Simulation summary

According to DFT (PBEsol), In$_2$PdPtLa (space group P4/nmm) has a density of states within about 0.2 eV of the Fermi level of 0.686 states/eV per atom.
According to mBEEF, Sc4ZrAg (space group P4/mmm) (+1.6% biaxial strain in the (001) plane) has a density of states within about 0.2 eV of the Fermi level of 1.330 states/eV per atom.
At the rVV10 level, SnZrSSe$_3$ (space group Cm) shows a density of states within about 0.2 eV of the Fermi level of 0.278 states/eV per atom.
According to hybrid DFT (HSE06), Al$_4$CoPt$_2$ (space group P4/mmm) has a density of states within about 0.2 eV of the Fermi level of 0.221 states/eV per atom, a spin polarisation near the Fermi level of 22.47 %, a shear modulus (Hill average) of 71.68 GPa, a Young's modulus (Hill average) of 186.6 GPa, an elastic constant C11 of 277.5 GPa and an elastic constant C12 of 70.75 GPa.
At the TASK level, Ga$_2$CuNi$_3$Hf$_2$ (space group P3m1) shows a density of states within about 0.2 eV of the Fermi level of 0.320 states/eV per atom.
At the LAK level, rock-salt CdTe (space group Fm$\bar{3}$m) (-1.5% biaxial strain parallel to (111)) shows a density of states within about 0.2 eV of the Fermi level of 0.416 states/eV per atom, a mean Fermi velocity of 4.557 10⁵ m/s, an energy relative to the unstrained cell of 3.144 meV/atom and a mean in-plane stress, positive in tension of -1.138 GPa.
At the MVS level, MoW$_2$ZrSi$_4$ (space group C2/m) shows a density of states within about 0.2 eV of the Fermi level of 0.474 states/eV per atom.
At the PBEsol+SOC level, UGeS (space group P4/nmm) shows a density of states within about 0.2 eV of the Fermi level of 1.637 states/eV per atom, a largest spin moment on one atom of 1.314 μB and a largest orbital moment on one atom, in size of 1.729 μB. In the lab, it shows an ordered moment of 1.26 μB (for U, 4 K, neutron powder diffraction).
At the DFT (PBEsol) level, V2Pd3 (space group I4/mmm) (+3% uniaxial strain along [110], other dimensions held) shows a density of states within about 0.2 eV of the Fermi level of 1.028 states/eV per atom, an energy relative to the unstrained cell of 9.892 meV/atom and a uniaxial stress, positive in tension of 7.709 GPa.
At the hybrid DFT (HSE06) level, Ge (space group Im$\bar{3}$m) shows a density of states within about 0.2 eV of the Fermi level of 0.431 states/eV per atom and a mean Fermi velocity of 18.20 10⁵ m/s.
At the LDA (VWN) level, Mo$_2$B (space group P$\bar{3}$1m) shows a density of states within about 0.2 eV of the Fermi level of 0.539 states/eV per atom.
At the optPBE-vdW level, L12 Fe3Ga (space group Pm-3m) (+1.5% uniaxial strain along [111]) shows a density of states within about 0.2 eV of the Fermi level of 0.517 states/eV per atom, a mean Fermi velocity of 2.741 10⁵ m/s, a spin polarisation near the Fermi level of -35.27 %, a largest spin moment on one atom of 2.363 μB, an energy relative to the unstrained cell of 2.168 meV/atom and a uniaxial stress, positive in tension of 4.003 GPa. As measured, unstrained Fe3Ga (Fm-3m) has an ordered moment of 1.7 μB (for Fe).
At the DFT (r2SCAN) level, HgAsP (space group C2) shows a density of states within about 0.2 eV of the Fermi level of 0.290 states/eV per atom.
According to DFT (LDA), CuSe (space group I4/m) has a density of states within about 0.2 eV of the Fermi level of 0.357 states/eV per atom.
According to DFT (PBEsol), Co3Rh5 (space group P4/mmm) has a density of states within about 0.2 eV of the Fermi level of 1.523 states/eV per atom, a spin polarisation near the Fermi level of 1.19 %, a largest spin moment on one atom of 1.384 μB, a magnetocrystalline anisotropy (positive for an easy axis) of -0.055 meV/atom, a magnetocrystalline anisotropy per volume (positive for an easy axis) of -0.716 MJ/m³ and an orbital moment of the most magnetic element of 0.067 μB.
According to r2SCAN+D3(BJ), Hf$_3$S$_2$Se$_2$Te$_2$ (space group P3m1) (+3.6% shear, axes [1$\bar{1}$00] and [0001]) has a density of states within about 0.2 eV of the Fermi level of 0.157 states/eV per atom, an energy relative to the unstrained cell of 0.955 meV/atom and a shear stress of 0.304 GPa.
According to PBEsol+SOC, YPo (space group Fm-3m) has a density of states within about 0.2 eV of the Fermi level of 0.658 states/eV per atom and a mean Fermi velocity of 6.928 10⁵ m/s.
According to DFT (PBEsol), Ga$_5$AlCu$_2$La$_2$ (space group Amm2) (ε_[001] = +1.2%, uniaxial) has a density of states within about 0.2 eV of the Fermi level of 0.330 states/eV per atom, an energy relative to the unstrained cell of 0.810 meV/atom and a uniaxial stress, positive in tension of 1.103 GPa.
According to DFT (r2SCAN), CuCo$_2$Zr$_3$ (space group P4/mmm) has a density of states within about 0.2 eV of the Fermi level of 0.955 states/eV per atom.
At the DFT (r2SCAN) level, Hg$_2$CdSe$_3$ (space group F222) (remark: doubtful: the k-mesh, or the interpolation on it, may be too coarse) shows a density of states within about 0.2 eV of the Fermi level of 0.266 states/eV per atom.
According to DFT (PBEsol), Pd$_4$MnTi$_3$ (space group P4/mmm) (-2.4% biaxial strain in (001), no Poisson relaxation) has a density of states within about 0.2 eV of the Fermi level of 0.604 states/eV per atom, an energy relative to the unstrained cell of 22.41 meV/atom and a mean in-plane stress, positive in tension of -10.80 GPa.
At the WC level, SnCdO$_2$ (space group I$\bar{4}$2d) (with the lattice vectors of CdZnO$_2$) shows a density of states within about 0.2 eV of the Fermi level of 0.275 states/eV per atom.
At the v2-sregTM level, Sc3Rh2Pt (space group P4/mmm) (-3% biaxial strain in the (001) plane) (remark: doubtful: the k-mesh, or the interpolation on it, may be too coarse) shows a density of states within about 0.2 eV of the Fermi level of 0.401 states/eV per atom.
According to WC, PbCu$_7$ (space group I4/mmm) has a density of states within about 0.2 eV of the Fermi level of 0.312 states/eV per atom.